{"compound": "hafnium diselenide", "space_group": "P63/mmc, No. 194", "method": "DFT-LDA", "remark": "without LO-TO splitting", "top optical phonon [cm⁻¹]": 231}
{"compound": "SnSiO4", "space_group": "P63mc, No. 186", "method": "SevenNet-l3i5 (machine-learned potential)", "remark": "without LO-TO splitting", "top optical phonon [cm⁻¹]": 1086}
{"compound": "molybdenum disulphide", "system": "atomically thin sheet, +1% uniaxial strain along the shortest lattice vector, other dimensions fixed", "method": "Stillinger-Weber (force field)", "remark": "without LO-TO splitting", "top optical phonon [cm⁻¹]": 506}
{"compound": "SnGe3O8", "space_group": "Cmmm, No. 65", "method": "DFT (PBE)", "remark": "without LO-TO splitting", "top optical phonon [cm⁻¹]": 773}
{"compound": "In2PSb", "space_group": "R3m, No. 160", "method": "PET-MAD-S 1.6+D3(BJ) (machine-learned potential)", "remark": "without LO-TO splitting", "top optical phonon [cm⁻¹]": 323}
{"compound": "Hg3S2Te", "space_group": "P3m1, No. 156", "method": "SevenNet-0 (machine-learned potential)", "remark": "without LO-TO splitting", "top optical phonon [cm⁻¹]": 251}
{"compound": "CaSrHf2O6", "space_group": "P4/mmm, No. 123", "method": "SevenNet-0 (machine-learned potential)", "remark": "without LO-TO splitting", "top optical phonon [cm⁻¹]": 798}
{"compound": "BiSbSe3", "space_group": "C2/m", "method": "PBE+D3(BJ)", "remark": "without LO-TO splitting", "top optical phonon [cm⁻¹]": 193}
{"compound": "NiAs-type molybdenum mononitride", "method": "PET-OMAD-S (machine-learned potential)", "remark": "without LO-TO splitting", "top optical phonon [cm⁻¹]": 632}
{"compound": "niobium phosphide", "space_group": "I41md, No. 109", "system": "under biaxial strain of +0.75% in the (100) plane", "method": "DFT (PBE)", "remark": "without LO-TO splitting", "top optical phonon [cm⁻¹]": 380, "observed": "unstrained NbP (non-centrosymmetric body-centred tetragonal (NbAs type), I41md): highest zone-centre phonon = 389.2 cm⁻¹ (single crystal, 300 K, polarized micro-Raman)"}
{"compound": "Na6PBi", "space_group": "P-6m2, No. 187", "system": "under biaxial strain of +0.75% in the (0001) plane", "method": "PET-OMAD-S (machine-learned potential)", "remark": "without LO-TO splitting", "top optical phonon [cm⁻¹]": 213}
{"compound": "SiSn", "space_group": "C2/c, No. 15", "system": "under biaxial strain of +1% in the (001) plane", "method": "GFN1-xTB (tight binding)", "remark": "without LO-TO splitting", "top optical phonon [cm⁻¹]": 508}